{"formula": "ordered Mg0.25Cd0.5Zn0.25Se", "sg": "P3m1, No. 156", "case": "(11-20) face, 10.5 Å thick", "xc": "HSE", "computed Eg (direct) [eV]": 2.636}
{"formula": "ordered Cd0.2Zn0.8S", "sg": "Imm2, No. 44", "xc": "HISS", "computed Eg (direct) [eV]": 3.418, "mh* (harmonic average over directions) [m_e]": 0.494, "experimental value": "Cd0.2Zn0.8S (alloy, F-43m): band gap = 3.25 eV (film, 190 nm, optical absorption)"}
{"formula": "HgAlSCl", "sg": "P3m1", "case": "(11-20) surface, 3.6 Å film", "xc": "HISS+SOC", "computed Eg (direct) [eV]": 3.433}
{"formula": "Rb2PdP2", "sg": "Cmcm, No. 63", "case": "(100) face, 13.0 Å thick", "xc": "HSE", "computed Eg (direct) [eV]": 1.016}
{"formula": "Cd2OSe", "sg": "I-42d", "case": "(110) surface, 7.9 Å film", "xc": "HISS", "computed Eg (direct) [eV]": 2.153}
{"formula": "SiS", "sg": "Cmc21, No. 36", "case": "sheet, layer count 4", "xc": "HSE06+D3", "computed Eg (direct) [eV]": 0.897}
{"formula": "ordered In0.6Ga0.4As0.8Sb0.2", "sg": "R3m, No. 160", "case": "(11-20) face, 8.5 Å thick", "xc": "HISS", "computed Eg (direct) [eV]": 1.757}
{"formula": "GeS", "sg": "R3m, No. 160", "case": "(11-20) face, 9.4 Å thick", "xc": "DFT-LDA", "computed Eg (direct) [eV]": 0.861, "experimental value": "bulk GeS (Pnma): smallest direct gap = 1.7 eV (single crystal, 20 K, photoreflectance)"}
{"formula": "K2MgH4", "sg": "I4/mmm, No. 139", "case": "(001) face, 13.4 Å thick", "xc": "HSE12s", "computed Eg (direct) [eV]": 3.582}
{"formula": "Cs2ThI6", "sg": "P-3m1", "case": "(10-10) surface, 21.7 Å film", "xc": "HISS+SOC", "computed Eg (direct) [eV]": 4.238}
{"formula": "BiSbTe3", "sg": "Pmn21, No. 31", "case": "sheet, thickness 1 layer", "xc": "HISS", "computed Eg (direct) [eV]": 1.517, "mh* (harmonic average over directions) [m_e]": 0.772}
{"formula": "CaTl2Br4", "sg": "C2/m, No. 12", "xc": "sX-LDA", "computed Eg (direct) [eV]": 3.984}
{"formula": "AgF2", "sg": "Pbcn, No. 60", "case": "(010) face, 5.3 Å thick", "xc": "HSE", "computed Eg (direct) [eV]": 0.569, "experimental value": "bulk AgF2 (alpha-AgF2, Pbca): band gap = 2.2 eV (ceramic, spectroscopic ellipsometry)"}
{"formula": "CdTe", "sg": "Pmmn, No. 59", "case": "(100) face, 11.5 Å thick", "xc": "GGA-PBEsol", "computed Eg (direct) [eV]": 1.336, "experimental value": "bulk CdTe (F-43m): band gap = 1.47 eV (direct)"}
{"formula": "BaMgS2", "sg": "Pnma, No. 62", "xc": "r²SCAN", "computed Eg (direct) [eV]": 2.824}
{"formula": "SbAsTe3", "sg": "C2/m, No. 12", "xc": "r2SCAN+D3(BJ)", "computed Eg (direct) [eV]": 0.442}